B2 FeRh (Pm-3m): calculated and measured properties

Lattice constant a: measured: 2.987 Å (288 K, prepared by melting, X-ray diffraction); 2.998 Å (cP2) | calculated: GGA-PBE 3.006 Å; GGA-PBEsol 2.964 Å; r²SCAN 2.992 Å
Thermal expansion at 300 K: measured: 9.5 10⁻⁶/K (295 K, measured value quoted from Ibarra and Algarabel) | calculated: r²SCAN 8.9 10⁻⁶/K; r2SCAN, quasi-harmonic to first order 8.9 10⁻⁶/K
Volume: measured: 13.41 Å³/atom (diffraction) | calculated: MACE-MPA-0 (machine-learned potential) 13.72 Å³/atom; DFT-LDA 12.6 Å³/atom; SevenNet-0 (machine-learned potential) 13.69 Å³/atom; GGA-PBE 13.58 Å³/atom; GGA-PBEsol 13.03 Å³/atom; r2SCAN+rVV10 13.26 Å³/atom; PET-OMat-S (machine-learned potential) 13.54 Å³/atom; rSCAN 13.36 Å³/atom; the RPA on the volume (on r2SCAN's orbitals) 13.54 Å³/atom; WC 13.14 Å³/atom; r²SCAN 13.4 Å³/atom; RPBE 14.09 Å³/atom; SCAN 13.36 Å³/atom; SevenNet-l3i5 (machine-learned potential) 13.74 Å³/atom
Net moment: measured: 1.85 μB (saturation moment per atom, CsCl-type, polycrystal, 52.0 at.% Rh; high-temperature ferromagnetic phase, extrapolated to 0 K, magnetization) | calculated: r²SCAN 2.201 μB/atom; optB88-vdW 2.09 μB/atom; PW91 2.091 μB/atom; DFT-LDA 2.06 μB/atom; r2SCAN+rVV10 2.205 μB/atom; HSE 2.294 μB/atom; RPBE 2.12 μB/atom; r2SCAN+SOC 2.196 μB/atom; MS2 2.152 μB/atom; GGA-PBEsol 2.099 μB/atom; AM05 2.105 μB/atom; PBEsol+SOC 2.104 μB/atom; GGA-PBE 2.108 μB/atom; rSCAN 2.192 μB/atom
Young's modulus: measured: 170 GPa (measured Young's modulus) | calculated: optB88-vdW 195.3 GPa; vdW-DF-cx 208.5 GPa; DFT-LDA 199.3 GPa; WC 229.9 GPa; GGA-PBEsol 230.1 GPa; PET-OMat-S (machine-learned potential) 136.9 GPa; MACE-MPA-0 (machine-learned potential) 162.6 GPa; GGA-PBE 205.1 GPa; r²SCAN 229 GPa